First-principles data

formula	space group	experiment	method	remark	result
RbCrClF2	No. 63	-	r2SCAN+U	-	E_form -2.46 eV/atom
TiTaSb	I4/mmm	-	DFT (PBE)	-	volume per atom 19.7 Å^3/atom
BaMnFe3O7	No. 9	-	hybrid DFT (HSE06)	-	maximum local magnetic moment 3.95 Bohr magnetons; volume magnetization μ_0M 0.00 T; energy of the lowest non-ferromagnetic order relative to the ferromagnetic state -233 meV per magnetic atom
Y3CdN	Pm-3m	-	DFT (r2SCAN)	-	volume per atom 22.4 Å^3/atom
Zn(OH)2	No. 19	-	hybrid DFT (HSE06)	-	calculated VBM–CBM gap 4.93 eV
Na2SiO3	Cmc21	-	r2SCANh	-	net magnetization 0.00 μB per atom
Li15Mn7SbO24	C2	-	r2SCAN+U	the magnetic order is undecided	maximum local magnetic moment 2.63 Bohr magnetons; volume magnetization μ_0M 0.61 T
BaCuO2I	No. 63	-	hybrid DFT (HSE06)	-	net magnetization 0.00 μB per atom
CoNiSi	No. 194	-	DFT (r2SCAN)	-	maximum local magnetic moment 1.37 Bohr magnetons; abs(P(E_F)) 0.0 %
Pb2FeReO6	No. 123	-	r2SCAN+U	-	E_form -1.52 eV/atom
EuMg2Sb2	No. 164	-	DFT (r2SCAN)	-	rigidity modulus 30.1 GPa; Young modulus 73 GPa
vacancy-ordered double perovskite Rb2SnBr6	Fm-3m	-	PBEsol, harmonic	-	PBEsol frequency of the lowest zone-center optical mode (imaginary given as negative) -15 cm-1; PBEsol maximum zone-center phonon frequency without the nonanalytic term 211 cm-1; lowest cell-doubling zone-boundary phonon frequency from PBEsol (imaginary frequencies given as negative) -13 cm-1; largest imaginary phonon frequency from PBEsol (shown as negative, 0 if none) -15 cm-1; ω_max (PBEsol phonons) 230 cm-1
Rb3SbS3	P213	-	HSEsol	-	calculated VBM–CBM gap 3.52 eV
NiAs-type ScTe	-	-	DFT (PBE)	-	E_form -1.18 eV/atom
YCo3Pt2	No. 191	-	DFT (r2SCAN)	-	E_form -0.40 eV/atom
Nb4WN3H2	No. 187	-	DFT (r2SCAN)	-	E_form -0.76 eV/atom
NaPr2OsO6	No. 14	volume 13.06 Å³/atom (294 K, diffraction)	DFT (r2SCAN)	-	volume per atom 13.2 Å^3/atom
Zr2O3Se	P21/m	-	DFT (r2SCAN)	-	calculated VBM–CBM gap 1.74 eV
Fe2GaSi	No. 225	-	DFT (r2SCAN)	-	ρ 7.89 g/cm^3; cohesive energy of the solid 4.24 eV/atom; Fermi-level density of states 0.566 per eV per atom
Cs2NaP	No. 194	-	r2SCAN+rVV10	-	E_form -0.39 eV/atom
Cs2YMn(CN)6	No. 225	-	DFT (r2SCAN)	-	net magnetization 0.00 μB per atom
KH2PO4	Fdd2	KH2PO4 (I-42d): formation enthalpy -1568.3 kJ/mol (298 K)	DFT (r2SCAN)	-	E_form -1.96 eV/atom
Ba4Bi2Te	I4/mmm	-	hybrid DFT (HSE06)	-	net magnetization 0.00 μB per atom
Ti2Mn2H	Imma	-	DFT (r2SCAN)	-	E_form -0.21 eV/atom
UZr2O6	Pmmn	-	r2SCAN+rVV10	-	ρ 7.97 g/cm^3; energy relative to competing phases 73 meV/atom; cohesive energy of the solid 7.59 eV/atom
LiFe4AlO8	C2/m	Li(Fe0.8Al0.2)5O8 (alloy): saturation moment per atom 0.0886 μB (absolute saturation, 0 K)	r2SCAN+U	-	net magnetization 0.00 μB per atom
KCuF3	Pm-3m	-	DFT (r2SCAN)	-	calculated VBM–CBM gap 0.00 eV
CaAl2SiO6	No. 9	CaAl2SiO6 (Ca-Tschermak clinopyroxene, C2/c): formation enthalpy -3280.2 kJ/mol (298 K)	DFT (r2SCAN)	-	E_form -3.25 eV/atom
Y2Pt5In4	No. 160	-	a learned potential, which relaxed it where DFT didn't	-	MLIP-optimized volume 20.23 Å^3/atom; MLIP formation energy of the MLIP-relaxed structure -0.854 eV/atom; energy above the convex hull after relaxation with a machine-learned potential alone 28 meV/atom
LiBaPO4	No. 173	-	hybrid DFT (HSE06)	-	volume per atom 14.1 Å^3/atom
Sc2CuAuSi2	P3m1	-	DFT (r2SCAN)	-	net magnetization 0.00 μB per atom
W2OsB2	P4/mnc	-	DFT (r2SCAN)	-	net magnetization 0.00 μB per atom